At the rVV10 level, a sheet of Ga5InTeSe5 (Cm) (1-layer) (remark: doubtful) shows an E_vac − E_VBM of 5.75 eV.
According to HSE, the (10-11) surface plane of ZnCuBa2 (P6_3/mmc) (11.2 Å thick) (remark: doubtful: it includes the strain energy of another functional's geometry) has a surface energy per unit area of 0.54 J/m^2.
At the PET-MAD-S 1.6 (machine-learned potential) level, the (11-20) surface of TaNbW4 (P-3m1) (9.0 Å film) shows a surface energy per unit area of 3.14 J/m^2.
At the AM05 level, the (100) surface plane of HgTl2Br4 (C2/m) (11.8 Å thick) shows an EA of 3.45 eV.
At the WC level, the (001) surface of Zn2WO4 (C2/c) (8.7 Å film) (remark: doubtful: the cells may differ in a second way, such as a distortion that only some of them made, so their differences needn't come from the stated change) shows an EA of 3.34 eV.
According to BLYP, substitutional lanthanum on the yttrium site (La_Y) in FeYSi (P4/nmm) (1 out of 8) (remark: doubtful: it includes the strain energy of another functional's geometry) has a substitutional energy of 0.37 eV.
According to LDA, a neutral phosphorus-on-arsenic antisite (P_As) (next to 5 Al and 1 Ga) in Al6GaP3As4 (P-1) (28-atom simulation cell) has a density of electronic states g(E) within roughly 0.4 eV on either side of the Fermi level of 0.372 states/eV per atom.
According to HSE12s, V3Mo3Si2 (R32) has a density of electronic states g(E) within roughly 0.2 eV on either side of the Fermi level of 0.321 states/eV per atom.
According to vdW-DF-cx, substitutional indium on the iridium site (In_Ir) in Sn2Ir (Fm-3m) (1 out of 8) has a density of electronic states g(E) within roughly 0.4 eV on either side of the Fermi level of 0.350 states/eV per atom.
According to HSE, substitutional tin on the copper site (Sn_Cu) in B11 CuTi (1 out of 16) has a density of electronic states g(E) within roughly 0.4 eV on either side of the Fermi level of 0.369 states/eV per atom.
At the r²SCAN level, the (100) surface plane of PtSrAs (I4_1md) (12.8 Å thick) (remark: doubtful) shows a density of electronic states g(E) within roughly 0.2 eV on either side of the Fermi level of 0.412 states/eV per atom.
According to r2SCAN+SOC, a neutral vanadium-on-gallium antisite in L21 GaRu2V (32-atom supercell, elemental reference states) has a defect formation enthalpy ΔHf of 0.79 eV.
According to WC, Sc5Se4S (I4/m) has a density of electronic states g(E) within roughly 0.2 eV on either side of the Fermi level of 0.442 states/eV per atom.
According to HSEsol, substitutional zinc on the gold site (Zn_Au) in SnAu2Ca5 (Fmmm) (1 out of 8) has a density of electronic states g(E) within roughly 0.4 eV on either side of the Fermi level of 0.454 states/eV per atom.
According to WC, hcp gold (remark: doubtful) has a density of electronic states g(E) within roughly 0.4 eV on either side of the Fermi level of 0.316 states/eV per atom.
At the HSE level, the (100) surface of RbCaCl3 (P4/mbm) (3.7 Å film) shows a surface energy per unit area of 0.26 J/m^2.
At the r2SCAN+rVV10 level, BiAsSe3 (R3m) shows a lattice parameter a of 3.954 Å, a c of 28.68 Å, a ρ_calc of 6.682 g/cm³, a mean NN distance of 2.762 Å and an average layer-to-layer distance of 9.561 Å.
According to GGA-PBEsol, a neutral oxygen vacancy (V_O) (3-fold site) in CdSr2TeO6 (C2/m) (30-atom simulation cell) has a computed widest DOS gap near the Fermi level EF of 1.238 eV and a computed energy separation between the highest filled and lowest empty states of 1.238 eV. In experiments on undoped CdSr2TeO6 (P21/c), the band gap is 3.8 eV (powder, diffuse reflectance).
At the GGA-PBEsol level, In8Y3Ca (R3m) shows an E_f of -0.41 eV per atom.
At the mBEEF level, substitutional bismuth on the selenium site (Bi_Se) (site 4 of 7) in Mo2Ta2SSe7 (Pm) (1 out of 14) (remark: doubtful: it includes the strain energy of another functional's geometry) shows a substitutional energy of 1.98 eV.
According to r2SCAN+SOC, the (001) surface plane of Ga2AuBa (Cmcm) (7.2 Å thick) (remark: doubtful: it includes the strain energy of another functional's geometry) has a surface energy per unit area of 0.70 J/m^2.
At the HSE level, GaAl31Ti8Hf8 (R3m) shows a density of electronic states g(E) within roughly 0.4 eV on either side of the Fermi level of 0.250 states/eV per atom.
At the GGA-PBEsol level, the (11-20) surface plane of Mo3W4 (R3m) (11.1 Å thick) shows a surface energy per unit area of 3.40 J/m^2.
According to GGA-PBEsol, a neutral Ge interstitial in CdZnGeO4 (I212121) (28-atom cell, from the pure elements) has a defect formation enthalpy ΔHf of 2.83 eV.